Crystal & Space group & Case & Theory & Remark & Result & experiment \\
\hline
ordered W0.5Mo0.5SSe & No. 6 & - & SevenNet-l3i5+D3(BJ) (machine-learned potential) & without LO-TO splitting & maximum zone-center phonon frequency (no LO-TO splitting) 411 cm-1 & - \\
Ge3HfN8Si2 & No. 6 & - & DFT (PBE) & doubtful & hole effective mass (harmonic mean over directions) 1.477 m_e & - \\
ordered RuGe0.75Si0.25 & No. 146 & - & DFT (r2SCAN) & doubtful: it includes the strain energy of another functional's geometry & ΔHf -0.35 eV/atom & - \\
BaMnGe & P4/nmm & - & DFT (PBE) & - & mean density of states in a window of roughly ±0.2 eV centred on EF 0.509 states/eV per atom; maximum local spin moment 3.412 μ_B & ordered moment 3.7 μB (for Mn, by neutron diffraction) \\
ordered Hf0.5Zr0.5WO4 & No. 21 & - & DFT (PBEsol) & - & theoretical density 8.484 g/cm³; mean nearest-neighbor separation 2.004 Å; lattice parameter along the a axis 5.670 Å; lattice constant b 9.304 Å; unit-cell parameter c 5.679 Å; mean distance d_avg of the 6 nearest atoms from the W site 2.026 Å & - \\
CoNiAl2 & Cmcm & - & DFT (PBE) & - & maximum first-shell bond length around aluminum 2.899 Å & - \\
β-AgI & P63mc & - & DFT (PBEsol) & - & ΔHf -0.35 eV/atom & formation enthalpy -0.32 eV/atom (iodargyrite, 298 K) \\
SnS & - & sheet, +3.2% uniaxial strain along a shortest lattice vector, other dimensions held & PET-OMat-S (machine-learned potential) & - & lowest zone-centre optic mode frequency (negative when imaginary) 49.99 cm-1 & - \\
orthorhombic calcium metagermanate perovskite & - & - & MACE-MPA-0 (machine-learned potential) & - & cell volume per atom 10.8 Å^3/atom & volume 10.32 Å³/atom (diffraction) \\
Cl3La2N & No. 72 & (001) in-plane biaxial strain of -0.5% & DFT (PBEsol) & - & maximum first-shell bond length around chlorine 3.697 Å; out-of-plane strain ε⊥ for the (001) orientation 0.256 % & - \\
O8Ti2VW & No. 12 & ε_biax = +1% in the (010) plane, all other strains zero & DFT (PBE) & - & total magnetic moment per atom 0.24 μB/atom & - \\
AlGa2Sb3 & No. 44 & - & HSE06@PBE & - & calculated band gap Eg 1.14 eV & - \\
CoLa2O4 & No. 139 & - & PET-OMat-S (machine-learned potential) & - & lowest zone-centre optic mode frequency (negative when imaginary) 50.33 cm-1 & - \\
rock-salt InN & Fm-3m & - & WC & - & longitudinal wave velocity of the polycrystalline aggregate 6.090 km/s; transverse sound velocity vt of the polycrystalline aggregate 3.489 km/s; Debye characteristic temperature from elastic data 496.4 K & InN (wurtzite, P63mc): Debye temperature 660 K (calorimetric, calorimetry) \\
AlCo2Cu & No. 187 & in the Co2AgAl lattice & DFT (PBE) & doubtful & total magnetic moment per atom 0.69 μB/atom & - \\
Ge2Pt6Si & No. 189 & uniaxial strain ∥ [1-100]: +2% & SevenNet-0 (machine-learned potential) & - & cell volume per atom 15.7 Å^3/atom & - \\
caesium germanium chloride & No. 221 & in the CsGeBr3 lattice & CHGNet 0.3.0 (machine-learned potential) & without LO-TO splitting & maximum zone-center phonon frequency (no LO-TO splitting) 92 cm-1 & unstrained CsGeCl3 (R3m): highest zone-centre phonon 237 cm⁻¹ (powder, unpolarised Raman) \\
ordered W0.75Mo0.25Te2 & No. 187 & - & rev-vdW-DF2 & doubtful & hole effective mass (harmonic mean over directions) 0.520 m_e & - \\
ordered Si0.5Sn0.5 & No. 221 & - & DFT (PBEsol) & doubtful: it includes the strain energy of another functional's geometry & relative total energy (R-3m phase taken as zero) 151.3 meV atom⁻¹ & - \\
Heusler MnNi2Si & - & - & DFT (PBE) & - & total magnetic moment per atom 0.93 μB/atom & - \\
Al5C4Si2Ta & No. 164 & - & DFT (LDA) & - & mean density of states in a window of roughly ±0.4 eV centred on EF 0.246 states/eV per atom & - \\
lanthanum trifluoride & No. 62 & uniaxial strain ∥ [100]: -1% & DFT (PBEsol) & doubtful & hole effective mass (harmonic mean over directions) 7.274 m_e & - \\
Mo3S5Se3Ti & No. 156 & - & optB88-vdW & - & mean density of states in a window of roughly ±0.4 eV centred on EF 0.218 states/eV per atom & - \\
calcite-type gallium borate & - & (0001) in-plane biaxial strain of +2% & DFT (PBEsol) & - & calculated Eg^dir 3.770 eV & - \\
Ag5FBr4 & I4/mmm & - & PET-MAD-S 1.6 (machine-learned potential) & - & cell volume per atom 23.8 Å^3/atom & - \\
ordered CdSe0.5S0.5 & No. 115 & - & hybrid DFT (HSE06) & - & calculated band gap Eg 1.81 eV & - \\
NbWS4 & P-6m2 & +4.5% biaxial strain in the (0001) plane & vdW-DF2 & - & cell volume per atom 22.5 Å^3/atom & - \\
ordered Ba0.5Sr0.5ZrO3 & No. 63 & (001) in-plane biaxial strain of -1.6% & mBJ & - & calculated band gap Eg 4.37 eV & - \\
ordered Sn1.5Ge0.5C & No. 156 & (0001) in-plane biaxial strain of -2.4% & revPBE+D3(BJ) & - & average in-plane normal stress (+ tensile, − compressive) -4.233 GPa & - \\
trigonal K1.5Na0.5CrO4 & - & under 6 GPa & DFT (PBE) & without LO-TO splitting & maximum zone-center phonon frequency (no LO-TO splitting) 991 cm-1 & K1.5Na0.5CrO4 (P-3m1) at ambient pressure: highest zone-centre phonon 943.5 cm⁻¹ (powder, 297 K, infrared absorption) \\
AsClMn2 & No. 187 & - & DFT (PBE) & - & cell volume per atom 19.3 Å^3/atom & - \\
CoCu8Ni3 & No. 221 & ε_biax = -3.6% in the (110) plane, all other strains zero & DFT (PBE) & - & total magnetic moment per atom 0.12 μB/atom & - \\